{"formula": "ordered CdSe0.2Te0.8", "sg": "I-4m2", "case": "bismuth atom occupying a tellurium lattice site (BiTe) (site 2 of 2), sublattice concentration 1/12", "xc": "HSE06", "remark": "doubtful: the k-mesh, or the interpolation on it, may be too coarse", "theoretical widest gap near the Fermi level [eV]": 0.874, "expt.": "undoped CdSe0.2Te0.8 (alloy, F-43m): band gap = 1.43 eV (photoluminescence)"}
{"formula": "PbTiO3 (lead titanate)", "sg": "P21/m", "xc": "HSE12", "theoretical band gap [eV]": 3.57}
{"formula": "GaNi2Sc3", "sg": "P4/mmm", "case": "copper atom occupying a nickel lattice site (CuNi), sublattice concentration 1/8", "xc": "TM", "density of states within about 0.4 eV of the Fermi level [states/eV per atom]": 0.649}
{"formula": "LiSnAs", "sg": "R-3m", "case": "(10-11) surface, 10.8 Å film", "xc": "r2SCAN", "remark": "doubtful: it includes the strain energy of another functional's geometry", "surface energy [J/m²]": 0.33}
{"formula": "ZnLaAs2", "case": "(100) thin film, thickness: approx. 8 Å, indexing: ordered cell, substitution: Mg for outermost Zn", "xc": "mBEEF", "work function [eV]": 3.88}
{"formula": "Au2Cu4Pd", "sg": "P-4m2", "xc": "PBEsol", "density of states within about 0.4 eV of the Fermi level [states/eV per atom]": 0.300, "energy of mixing from PdAu6 and PdCu6 in the P4/mmm structure [meV/atom]": -46.49}
{"formula": "BiInAu2Ba", "sg": "I-4m2", "xc": "HSE06", "density of states within about 0.2 eV of the Fermi level [states/eV per atom]": 0.434}
{"formula": "Ni7Fe3 (110) surface", "sg": "C2/m", "case": "13.4 Å thick layer", "xc": "PBEsol", "work function [eV]": 4.76}
{"formula": "MgLa2Cu3Zn4", "sg": "P-4m2", "case": "neutral Cu vacancy (8-fold site), 30-atom cell", "xc": "PBEsol", "density of states within about 0.4 eV of the Fermi level [states/eV per atom]": 0.705}
{"formula": "Pd6VTa", "sg": "P4/mmm", "case": "zirconium atom occupying a tantalum lattice site (Zr_Ta), sublattice concentration 1/4", "xc": "r2SCAN", "lattice constant a [Å]": 5.549, "lattice constant c [Å]": 3.921, "mean distance from the doped site to its 12 nearest neighbours [Å]": 2.809, "change in volume per atom [%]": 0.393}
{"formula": "W3MoSSe7", "sg": "Pm", "case": "neutral Se vacancy (site 6 of 7), 24-atom cell, from the pure elements", "xc": "SevenNet-0 (machine-learned potential)", "remark": "doubtful: it includes the strain energy of another functional's geometry", "formation energy [eV]": 2.60}
{"formula": "YNbAsO", "sg": "P4/nmm", "case": "(100) surface, 9.8 Å film", "xc": "r2SCAN", "density of states within about 0.2 eV of the Fermi level [states/eV per atom]": 0.437}
{"formula": "Ti (titanium)", "sg": "P6/mmm", "case": "(10-11) facet, 20.5 Å thick layer", "xc": "HSE06", "density of states within about 0.2 eV of the Fermi level [states/eV per atom]": 0.568}
{"formula": "AgTeSe4", "sg": "P2/c", "case": "(110) surface, 4.0 Å film", "xc": "WC", "theoretical band gap [eV]": 0.00}
{"formula": "Sb3SeS2", "sg": "P1", "xc": "LDA", "remark": "doubtful: it includes the strain energy of another functional's geometry", "energy of mixing from SbSe and SbS in the Imm2 structure [meV/atom]": 8.091}
{"formula": "V5Ba5O14", "sg": "P-3m1", "case": "arsenic atom occupying an oxygen lattice site (As_O) (2-fold site), sublattice concentration 1/14", "xc": "WC", "density of states within about 0.4 eV of the Fermi level [states/eV per atom]": 0.290, "spin polarisation near the Fermi level [%]": 70.62, "net spin moment of the cell [μB]": 5.972, "largest spin moment on one atom [μB]": 1.933}
{"formula": "Ba2NiP", "sg": "R3m", "case": "Sr substituting for Ba (site 2 of 2), 1 in 14", "xc": "N12", "remark": "doubtful: it includes the strain energy of another functional's geometry", "substitution energy [eV]": 0.02}
{"formula": "Ga4AgAu3Ba2", "sg": "C222", "case": "calcium atom occupying a barium lattice site (CaBa), sublattice concentration 1/6", "xc": "r2SCAN", "density of states within about 0.4 eV of the Fermi level [states/eV per atom]": 0.486}
{"formula": "Al3NiLuLa2Ge2", "sg": "Amm2", "xc": "PBEsol", "density of states within about 0.4 eV of the Fermi level [states/eV per atom]": 0.459, "energy of mixing from Lu3NiAl3Ge2 and La3NiAl3Ge2 in the P-62m structure [meV/atom]": 5.099}
{"formula": "AlB3P4", "sg": "R3m", "case": "sulfur atom occupying a phosphorus lattice site (SP) (site 3 of 4), sublattice concentration 1/16", "xc": "LDA", "theoretical gap between filled and empty levels [eV]": 0.000}
{"formula": "Al4In2CdLa", "sg": "P4/mmm", "xc": "rSCAN", "theoretical band gap [eV]": 0.00}
{"formula": "CoCu2", "sg": "P-6m2", "xc": "r2SCAN+rVV10", "magnetic moment [μB per atom]": 0.60}
{"formula": "Nb4GeSe8", "sg": "C2/m", "xc": "vdW-DF2", "remark": "doubtful: it includes the strain energy of another functional's geometry", "formation energy [eV per atom]": -0.61}
{"formula": "In2CrTeO8", "sg": "Cmmm", "case": "(010) surface, 10.3 Å film", "xc": "PBEsol", "surface energy [J/m²]": 0.57}
{"formula": "RbGeF2Cl", "sg": "P21/m", "xc": "PET-MAD-S 1.6 (machine-learned potential)", "shear modulus (Hill average) [GPa]": 5.99, "Young's modulus (Hill average) [GPa]": 15.35, "Poisson's ratio (Hill average)": 0.281, "longitudinal speed of sound in a polycrystal [km/s]": 2.485, "transverse speed of sound in a polycrystal [km/s]": 1.372, "elastic Debye temperature [K]": 157.4}
{"formula": "MnTl2SiSe4 (100) surface", "sg": "I-42m", "case": "11.9 Å thick layer", "xc": "PBEsol+DMFT", "remark": "not the ground state", "largest lasting moment of a d shell in the paramagnet [μB]": 4.812, "largest instantaneous moment of a d shell [μB]": 4.832}
{"formula": "Rh8W", "sg": "I4/mmm", "xc": "PET-OMAD-S (machine-learned potential)", "formation energy [eV per atom]": -0.15}
{"formula": "ThGe", "sg": "Fm-3m", "case": "Ga substituting for Ge, 1 in 16", "xc": "PBEsol", "substitution energy [eV]": 1.09}
{"formula": "bcc iron (110) surface", "sg": "Im-3m", "case": "11.8 Å thick layer", "xc": "r2SCAN", "magnetic moment [μB per atom]": 2.72}
{"formula": "Cu2Mg", "sg": "P63/mmc", "case": "silver atom occupying a magnesium lattice site (AgMg), sublattice concentration 1/12", "xc": "r2SCAN", "density of states within about 0.4 eV of the Fermi level [states/eV per atom]": 0.357}
{"formula": "Al8ReNb23", "sg": "I-4m2", "xc": "HSE06", "density of states within about 0.4 eV of the Fermi level [states/eV per atom]": 0.933}
{"formula": "Al8Rh2NiCoIr2", "sg": "Imm2", "xc": "MACE-MPA-0 (machine-learned potential)", "transverse speed of sound in a polycrystal [km/s]": 3.322, "elastic Debye temperature [K]": 452.1}